* ScCu3Al2O6 (scandium copper aluminum oxide) (space group C2/m): SevenNet-0+D3(BJ) (machine-learned potential) isotropic shear modulus μ (Hill approximation) 59.23 GPa, Hill-averaged Young's modulus 156.9 GPa
* intermetallic TaNbGa6 (space group P4/mmm), (001) biaxial strain, ε = +1.5%: PET-OMat-S (machine-learned potential) cell volume per atom 16.4 Å3/atom
* SrCaRu2O6 (space group Imm2): LDA+U calculated band gap 0.00 eV
* Ga2PAs (space group P3m1), -1.5% biaxial strain in the (0001) plane: GGA-PBEsol strain along the (0001) plane normal 0.595 %
* LiGeTaO5 (space group C2/c), +2.4% strain along [010], no Poisson relaxation: PET-OMat-S (machine-learned potential) strain-induced change in total energy 3.848 meV/atom, uniaxial stress (tension positive) 3.898 GPa
* HZO (HfZrO4) (space group P-4m2), uniaxial [110] strain of +3%: vdW-DF2 strain-induced change in total energy 12.07 meV/atom, uniaxial stress (tension positive) 10.57 GPa
* WGeSi (space group Cmcm), (010) biaxial strain, ε = +1%: GGA-PBE (remark: doubtful) DOS within ~0.2 eV of E_F 0.171 states/eV per atom
* yttrium trifluoride (YF3) (space group P-3m1), under 12 GPa: DFT-LDA (remark: without LO-TO splitting) highest-frequency Γ mode without LO–TO splitting 538 cm^-1; vs experiment: YF3 (Pnma) at ambient pressure: highest zone-centre phonon 514 cm⁻¹ (295 K, polarized Raman)